First-principles data

Na4P2Se6 [P-1]; r2SCAN+rVV10; shear modulus 8 GPa; Young's modulus 21 GPa
TlBa2IrNb2O9 [R-3m]; r2SCAN; shear modulus 42 GPa; Young's modulus 113 GPa
Fe4BP2 [I4/mcm]; r2SCAN; shear modulus 89 GPa; Young's modulus 222 GPa
SiTeO4 [P21/m]; r2SCAN; shear modulus 29 GPa; Young's modulus 70 GPa
Ba2OTe [P4/nmm]; r2SCAN; shear modulus 17 GPa; Young's modulus 44 GPa
NiRh3 [I4/mmm]; r2SCAN; shear modulus 132 GPa; Young's modulus 339 GPa
lithium cobalt oxide (LiCoO2) [Fd-3m]; r2SCAN; shear modulus 110 GPa; Young's modulus 273 GPa; vs expt.: LiCoO2 (R-3m): shear modulus = 80 GPa (pulse-echo ultrasound), Young's modulus = 191 GPa (nanoindentation)
Ba2Nd2Hg2H [I-4]; r2SCAN+rVV10; shear modulus 15 GPa; Young's modulus 40 GPa
Rh5Cd2SiB2 [Pmc21]; r2SCAN; shear modulus 68 GPa; Young's modulus 182 GPa
CoRuP2 [P63/mmc]; r2SCAN; shear modulus 92 GPa; Young's modulus 241 GPa
NaCo2PtGeO8 [C2/m]; r2SCAN; shear modulus 42 GPa; Young's modulus 104 GPa
CuTaO3 [R-3c]; r2SCAN; shear modulus 74 GPa; Young's modulus 201 GPa
Li4WO5 [P-1]; r2SCAN+U; shear modulus 61 GPa; Young's modulus 151 GPa
SrHo2Te4 [R-3m]; r2SCAN+rVV10; shear modulus 17 GPa; Young's modulus 42 GPa
Ca3LaFe8As8 [P222]; r2SCAN; shear modulus 24 GPa; Young's modulus 65 GPa
Tl3ScIn2Se6 [I4/mcm]; r2SCAN+rVV10; shear modulus 14 GPa; Young's modulus 36 GPa